{"formula": "IrCd2", "sg": "Fm-3m, cubic", "xc": "r²SCAN", "remark": "doubtful: two programs disagree under PBEsol", "volume [Å^3/atom]": 21.0}
{"formula": "Ba2LaZrO6", "sg": "C2/m, monoclinic", "case": "under uniaxial strain of -1.6% in the [010] direction", "xc": "MACE-MPA-0 (machine-learned potential)", "volume [Å^3/atom]": 17.2}
{"formula": "ScSnSbTe4", "sg": "R3m, rhombohedral", "case": "under uniaxial strain of +1% in the [0001] direction", "xc": "SCAN+rVV10", "volume [Å^3/atom]": 31.5}
{"formula": "Rb2K3AgO2Te", "sg": "Pmm2, orthorhombic", "case": "(100) plane strained biaxially by +3%", "xc": "GGA-PBEsol", "volume [Å^3/atom]": 32.2}
{"formula": "AgZn2Al3", "sg": "P2/m, monoclinic", "xc": "GGA-PBEsol", "volume [Å^3/atom]": 15.7}
{"formula": "KBiSTe", "sg": "R3m, rhombohedral", "xc": "LDA", "volume [Å^3/atom]": 30.1}
{"formula": "Hg3SbAs2P3", "sg": "Cm", "xc": "optB88-vdW", "volume [Å^3/atom]": 27.9}
{"formula": "Ba3HfSn2O9", "sg": "P-3m1", "xc": "PET-MAD-S 1.6 (machine-learned potential)", "volume [Å^3/atom]": 14.3}
{"formula": "MgAg2GeSe4", "sg": "I-4", "case": "-0.8% uniaxial strain along [100]", "xc": "GGA-PBEsol", "volume [Å^3/atom]": 25.2}
{"formula": "WCl6", "sg": "R-3", "xc": "HSE06+D3", "volume [Å^3/atom]": 28.3, "expt.": "volume = 25.50 Å³/atom (diffraction)"}
{"formula": "AcF2I", "sg": "P-3m1, trigonal", "case": "under uniaxial strain of -1.6% in the [1-100] direction", "xc": "HSE06+D3(BJ)", "volume [Å^3/atom]": 23.1}
{"formula": "Na2AgAsSe4", "sg": "I-4", "xc": "GGA-PBEsol", "volume [Å^3/atom]": 25.8}
{"formula": "BaPbSO6", "sg": "P312, trigonal", "xc": "HSE", "volume [Å^3/atom]": 14.5}
{"formula": "RbKGaF5", "sg": "Pmmm", "xc": "TM", "volume [Å^3/atom]": 17.4}
{"formula": "FePd", "sg": "I41/amd", "case": "+1% biaxial strain in the (001) plane", "xc": "HSE", "volume [Å^3/atom]": 14.2}
{"formula": "GeO2", "sg": "Ima2, orthorhombic", "xc": "HSE", "volume [Å^3/atom]": 19.8, "expt.": "GeO2 (P42/mnm): volume = 9.26 Å³/atom (diffraction)"}
{"formula": "half-Heusler HfIrBi", "sg": "F-43m, cubic", "xc": "GGA-PBEsol", "volume [Å^3/atom]": 21.7}
{"formula": "monoclinic CaGe2O5", "case": "(001) plane strained biaxially by +2%", "xc": "rigid-ion Morse (force field)", "volume [Å^3/atom]": 12.1, "expt.": "unstrained CaGe2O5 (P1): volume = 11.28 Å³/atom (diffraction)"}
{"formula": "CsRbGeF4Br2", "sg": "I-4m2, tetragonal", "xc": "r2SCAN+SOC", "volume [Å^3/atom]": 27.0}
{"formula": "SrPbO3", "sg": "I4/mcm, tetragonal", "xc": "AM05", "volume [Å^3/atom]": 15.0, "expt.": "SrPbO3 (Pnma): volume = 14.54 Å³/atom (diffraction)"}
{"formula": "Y3InO", "sg": "Pm-3m, cubic", "xc": "PET-OMAD-S (machine-learned potential)", "volume [Å^3/atom]": 21.1}
{"formula": "NiZrO3", "sg": "R-3, rhombohedral", "case": "(10-10) plane strained biaxially by +1%", "xc": "r2SCAN+rVV10", "volume [Å^3/atom]": 11.4}
{"formula": "ZnGa2SiAsP3", "sg": "Cm, monoclinic", "xc": "GGA-PBEsol", "volume [Å^3/atom]": 20.0}
{"formula": "La2Al2Te", "sg": "R-3m, rhombohedral", "xc": "GGA-PBEsol", "volume [Å^3/atom]": 27.8}